Calculated properties

| Formula | Space group | System | lab value | Method | Remark | Result |
|---|---|---|---|---|---|---|
| HfCr$_2$N$_3$ (hafnium chromium nitride) | I4/mmm | - | - | DFT (PBEsol) | - | volume 9.8 A^3/atom |
| Mg$_4$Al$_6$O$_{12}$S | I-43m | - | - | PW91 | doubtful | hole effective mass (harmonic mean over directions) 3.311 m_0 |
| Pb$_2$ZrNbO$_6$ (lead zirconium niobium oxide) | P4/mmm | - | - | AM05 | doubtful: it includes the strain energy of another functional's geometry | formation energy -2.17 eV atom⁻¹ |
| SrPbRu$_2$O$_6$ (strontium lead ruthenium oxide) | I-42m | - | - | DFT (PBE) | - | unit cell dimension a 5.571 Å; unit-cell parameter c 8.072 Å; volumetric mass density 7.860 g/cm3; mean nearest-neighbour (NN) spacing 2.121 Å; d$_{min}$(Sr–first shell) 2.576 Å; longest center-to-vertex distance in the Sr coordination polyhedron 2.786 Å |
| tritin tetranitride | P31c | - | - | DFT (PBEsol) | - | effective mass of electrons 0.10 m_0 |
| Ti2CN | Pmm2 | -0.8% uniaxial strain along [010] | - | DFT (PBEsol) | - | volume 10.0 A^3/atom |
| HfZr2TiN4 | Pmm2 | -1% biaxial strain in the (001) plane | - | DFT (r2SCAN) | - | unit cell dimension a 3.089 Å; unit-cell parameter b 5.330 Å; unit-cell parameter c 5.426 Å; volumetric mass density 8.639 g/cm3; mean nearest-neighbour (NN) spacing 2.213 Å; d$_{min}$(N–first shell) 2.189 Å |
| germanium(II) telluride | - | two-dimensional (2D) nanosheet | - | DFT (PBEsol) | - | electron affinity χ 3.46 eV |
| ordered CdSe$_{0.5}$Te$_{0.5}$ | Ima2 | - | - | revTPSS | doubtful: it includes the strain energy of another functional's geometry | ΔE relative to the R3m configuration -1.810 meV per atom |
| GaSi$_2$ (gallium silicide) | P-3m1 | - | - | WC | doubtful | average DOS within approximately ±0.2 eV of the Fermi level 0.379 states/eV per atom |
| La$_6$CdInC$_2$ (lanthanum cadmium indium carbide) | P4/mmm | - | - | MACE-MPA-0 (machine-learned potential) | without LO-TO splitting | ω$_{max}$(Γ) 274 cm^-1 |
| TaMo$_3$N$_4$ (tantalum molybdenum nitride) | P-3m1 | - | - | DFT (PBE) | - | volume 10.3 A^3/atom |
| ordered Zr$_{0.5}$Ti$_{0.5}$N | P4/mmm | under biaxial strain of -2.4% in the (001) plane | - | WC | - | volume 10.4 A^3/atom |
| Ti$_3$Co$_2$NiSi$_3$ (titanium cobalt nickel silicide) | Amm2 | - | - | DFT (PBEsol) | - | volume 12.6 A^3/atom |
| HfSSe | P3m1 | - | - | PBE+D3(BJ) | - | effective mass of electrons 0.50 m_0 |
| Hf$_2$Nb$_2$CN$_3$ | Pm | - | - | DFT (r2SCAN) | - | formation energy -1.49 eV atom⁻¹ |
| gallium(III) antimonide | - | - | density = 5.61 g/cm³ (300 K), a = 6.096 Å (zincblende, 298 K) | DFT (PBE) | - | volumetric mass density 5.299 g/cm3; mean nearest-neighbour (NN) spacing 2.691 Å; unit cell dimension a 6.214 Å; average Ga-site bond length (4 nearest neighbors) 2.691 Å |
| zirconium(IV) telluride | P-3m1 | - | - | DFT-LDA | - | basal-plane resistivity scaling figure of merit (ρ$_{0λ}$) 22.46 10⁻¹⁶ Ω m²; bulk resistivity × MFP, c direction 61.36 10⁻¹⁶ Ω m² |
| Sr$_3$Si$_2$As$_4$ | C2/c | - | - | PBEsol+D3 | - | effective mass of electrons 0.39 m_0 |
| K$_3$SbCl$_6$ | Fm-3m | - | - | HSE06@PBE | - | theoretical E$_g$ (direct) 4.222 eV |
| ordered Ga$_{0.5}$Al$_{0.5}$P$_{0.75}$As$_{0.25}$ | R3m | - | - | MACE-MPA-0 (machine-learned potential) | - | isotropic shear modulus μ (Hill approximation) 42.17 GPa; Hill-averaged Young's modulus 108.7 GPa; single-crystal elastic constant C11 152.1 GPa; single-crystal elastic constant C12 58.88 GPa; single-crystal elastic constant C13 47.94 GPa; single-crystal elastic constant C33 158.2 GPa |
| ordered In$_{0.25}$Ga$_{0.75}$P$_{0.75}$Sb$_{0.25}$ | Pmm2 | -2.4% uniaxial deformation along [100] | - | PBEsol+D3(BJ) | - | average DOS within approximately ±0.2 eV of the Fermi level 0.051 states/eV per atom |
| TiPN$_3$ | Amm2 | - | - | PET-OMAD-S (machine-learned potential) | - | formation energy -0.97 eV atom⁻¹ |
| LaYSc$_2$O$_6$ (lanthanum yttrium scandium oxide) | I-42m | - | - | DFT-LDA | doubtful | hole effective mass (harmonic mean over directions) 1.008 m_0 |
| wurtzite ZnO | P63mc | -3% biaxial strain in the (0001) plane | ZnO (P63mc): highest zone-centre phonon = 552 cm⁻¹ (the silent B1 mode, at 10 K, by inelastic neutron scattering, on a single crystal) | Tersoff (force field) | without LO-TO splitting | ω$_{max}$(Γ) 661 cm^-1 |
| ordered PbS$_{0.5}$Se$_{0.5}$ | Pmmn | - | - | DFT (PBE) | without LO-TO splitting | ω$_{max}$(Γ) 180 cm^-1 |
| GeSi3O8 | P3m1 | - | - | MACE-MPA-0 (machine-learned potential) | - | volume 18.2 A^3/atom |
| EuMnCoAs$_2$ (europium manganese cobalt arsenide) | I-4m2 | -1.2% uniaxial deformation along [110] | - | SevenNet-0 (machine-learned potential) | - | volume 17.8 A^3/atom |
| Ni-Cu compound Ni$_2$Cu$_3$ | C2/m | under biaxial strain of -1.5% in the (001) plane | - | DFT (r2SCAN) | - | longest center-to-vertex distance in the Cu coordination polyhedron 2.541 Å; strain along the (001) plane normal 1.669 % |
| Zn-Cu compound ZnCu$_2$ | I4/mmm | - | - | DFT (PBE) | - | formation energy -0.05 eV atom⁻¹ |
| ordered Ge$_{0.3125}$Si$_{0.6875}$ | Pm | +1% biaxial strain in (001), no Poisson relaxation | - | Tersoff (force field) | - | total energy per atom referenced to zero strain 2.877 meV per atom; mean in-plane normal stress in the tension-positive convention 2.173 GPa |
| Ag-Cu-Pb compound Ag$_3$Cu$_3$Pb$_2$ | Pmm2 | - | - | DFT-LDA | - | formation energy 0.16 eV atom⁻¹ |